Computed values

ZrO2 (space group C2/m) was studied in DFT (PBEsol) (remark: without LO-TO splitting), where its highest Γ-point phonon frequency equals 809 cm^-1. Experiment gives ZrO2 (monoclinic, P21/c) a highest zone-centre phonon of 753 cm⁻¹ (powder, Raman spectroscopy).
Within PBE+D3(BJ), CdI2-type SnSe2 (strained +4.5% in shear between [11-20] and [1-100]) is found to have a calculated E_gap of 0.17 eV. Measurements on unstrained SnSe2 (CdI2 type (C6), P-3m1) find a band gap of 1.0 eV (indirect).
wurtzite ZnSe (space group P63mc) (-2.4% biaxial strain in the (10-10) plane) was studied in DFT (PBE) (remark: without LO-TO splitting), where its highest Γ-point phonon frequency equals 218 cm^-1. In experiments on unstrained ZnSe (zinc blende, F-43m), the highest zone-centre phonon is 205 cm⁻¹ (powder, 300 K, Raman scattering).
Within GLLB-SC, orthorhombic Ba2ZnBiSb (space group Ima2, no. 46) (+2.4% isotropic strain within the (100) plane) is found to have a calculated E_gap of 0.82 eV.
Within DFT (PBE), monoclinic FeCo2Ni (space group C2/m, no. 12) (ε_[010] = -1.5%, uniaxial) is found to have a lattice parameter a of 8.307 angstrom, a b-axis lattice constant of 2.458 angstrom, a unit cell dimension c of 4.410 angstrom, a density of 8.677 g/cm3, a mean distance to the closest neighbouring atom of 2.458 angstrom and a shortest Ni nearest-neighbour distance of 2.458 angstrom.
Within PBE+D3(BJ), orthorhombic Mo3ReS8 (space group Imm2, no. 44) (ε_[100] = -1.2%, uniaxial) is found to have a lattice parameter a of 3.096 angstrom, a b-axis lattice constant of 24.16 angstrom, a unit cell dimension c of 5.466 angstrom, a density of 5.933 g/cm3, a mean distance to the closest neighbouring atom of 2.389 angstrom and a shortest Mo nearest-neighbour distance of 2.391 angstrom.
Within DFT-LDA, CuAlO2 (space group P4mm) is found to have a cell volume per atom of 10.1 Å^3/atom. Experimentally, CuAlO2 (R-3m) has a volume of 10.04 Å³/atom (diffraction).
cubic Cs2KInI6 (space group Fm-3m, no. 225) (-1.2% isotropic strain within the (001) plane) was studied in DFT (PBEsol), where its cell volume per atom equals 45.9 Å^3/atom.
Within DFT (PBE), an ultrathin sheet of CoPS4 is found to have an E_vac − E_CBM of 4.88 eV.
Within HSE06 hybrid DFT, orthorhombic CrSBr (space group Pmmn, no. 59) (FM ordering) is found to have a largest single-site spin moment (m_max) of 3.047 μB. Measurements on CrSBr (orthorhombic FeOCl-type, Pmmn) find an ordered moment of 3.09 μB (for Cr, 1.8 K, neutron powder diffraction).
trigonal Hf2ZrMoN4 (space group P3m1, no. 156) (ε_[11-20] = +1.6%, uniaxial) was studied in DFT (PBEsol), where its avg. transverse strain εT equals -0.354 %.
monoclinic WMo3S6Se2 (space group Cm, no. 8) (under an applied pressure of 6 GPa) was studied in r2SCAN+D3(BJ), where its harmonic average of the effective mass of holes over crystal directions equals 0.614 m_0.